Calculated properties

NbW3S2Se6 [Cm], +1.6% biaxial strain in the (001) plane, other dimensions held / PBE+D3(BJ) (remark: doubtful: the average over energy may be far from the value at the Fermi level itself, and can even change the other way) / density of states within about 0.4 eV of the Fermi level: 0.270 states/eV per atom
In$_{2}$TlScCl$_{6}$ [Fm$\bar{3}$m], under an applied pressure of 8 GPa / DFT-PBEsol / calculated smallest direct gap: 1.402 eV
GeVCSn [R3m], at 4 GPa / rev-vdW-DF2 / volume: 16.9 Å³ per atom
Sn$_{2}$ZrTiO$_{6}$ [Amm2], under biaxial strain of +1.5% in the (001) plane / DFT-PBE / calculated smallest direct gap: 2.135 eV
GaBNAs [P$\bar{6}$m2] / PBE+D3(BJ) / lattice constant a: 3.295 Å / lattice constant c: 7.150 Å / density: 4.187 g/cm³ / mean distance to the nearest neighbour: 1.902 Å
NiNbO3 [P1] / PBE+U / calculated gap between filled and empty bands at the mesh's k-points, which can be wider than the band gap (0 if under 0.1 eV): 0.00 eV
10H-ZnS [P63mc], +1.5% biaxial strain in the (0001) plane / PW91 / hole mass (harmonic mean over directions): 0.379 m_e [lab value: unstrained ZnS (phase not stated): hole mass = 0.58 m_e (300 K, zincblende and wurtzite not distinguished)]
Hf$_{5}$Al$_{2}$C$_{3}$ [R$\bar{3}$m], uniaxial ε_[11$\bar{2}$0] = -3.6%, ε$_{⊥}$ = 0 / DFT-PBE / mean distance to the nearest neighbour: 2.378 Å / shortest distance from Hf to its first shell of neighbours: 2.201 Å / longest distance from Hf to its first shell of neighbours: 2.348 Å
NbIr$_{3}$ [Pm$\bar{3}$m] / DFT (LDA) / density of states within about 0.2 eV of the Fermi level: 0.394 states/eV per atom / mean Fermi velocity: 6.150 10⁵ m/s
half-Heusler TaFeSb [F-43m] / DFT-PBEsol / hole mass (harmonic mean over directions): 0.927 m_e / shear modulus (Hill average): 95.72 GPa / Young's modulus (Hill average): 246.4 GPa / elastic constant C11: 356.9 GPa / elastic constant C12: 111.1 GPa
Sc$_{3}$BSn [Pm$\bar{3}$m], uniaxial ε_[111] = +2%, ε$_{⊥}$ = 0 / DFT (LDA) (remark: without LO-TO splitting) / top optical phonon: 473 cm⁻¹
Zr3SiO8 [P2/m], at 10 GPa / PBE0@PBE / calculated smallest direct gap: 5.525 eV
Cs2Pb2Cl3Br3 [Pmmm] / DFT-PBEsol / hole mass (harmonic mean over directions): 0.156 m_e / energy relative to the P-4m2 order: -6.670 meV/atom
half-Heusler NbCoSb / MACE-MPA-0 (machine-learned potential) / lowest optical phonon at the zone centre (negative if imaginary): 161.5 cm⁻¹
Al$_{4}$Zr$_{2}$C$_{5}$ [R$\bar{3}$m], under biaxial strain of +1.5% in the (0001) plane / DFT (LDA) / calculated band gap: 0.00 eV
delta-WN [P$\bar{6}$m2], under uniaxial strain of +1.5% in the [11$\bar{2}$0] direction / DFT-PBE / volume: 10.4 Å³ per atom [lab value: unstrained WN (P-6m2): volume = 10.23 Å³/atom (diffraction)]
orthorhombic tridymite (SiO$_{2}$) [C222$_{1}$] / PBE+D3(BJ) (remark: doubtful: it includes the strain energy of another functional's geometry) / energy of formation: -2.59 eV per atom [lab value: SiO2 (amorphous, vitreous): formation enthalpy = -903.49 kJ/mol (298 K)]
Nb$_{3}$V$_{3}$Mn$_{2}$ [R3m] / revPBE / density of states within about 0.2 eV of the Fermi level: 1.087 states/eV per atom
ScSbSe$_{2}$Te [R3m] / r2SCAN+rVV10 / calculated smallest direct gap: 1.278 eV
Zn2SSe [P3m1], +1.5% biaxial strain in the (0001) plane / SCAN / calculated band gap: 1.83 eV
tsumoite (BiTe), under biaxial strain of +0.8% in the (0001) plane / PET-OMat-S+D3(BJ) (machine-learned potential) / volume: 34.1 Å³ per atom [lab value: unstrained BiTe (P-3m1): volume = 33.94 Å³/atom (diffraction)]
LaAuGe [P6$_{3}$mc] / DFT-PBE / volume: 24.1 Å³ per atom [lab value: volume = 23.45 Å³/atom (diffraction)]
theta-TaN [P-6m2], +2.4% biaxial strain in the (0001) plane, other dimensions held / DFT-PBE / lowest optical phonon at the zone centre (negative if imaginary): 475.6 cm⁻¹
Ni$_{3}$Al [P6$_{3}$/mmc] / DFT-PBEsol / energy of formation: -0.44 eV per atom [lab value: Ni3Al (Cu3Au type, Pm-3m): formation enthalpy = -37.6 kcal/mol]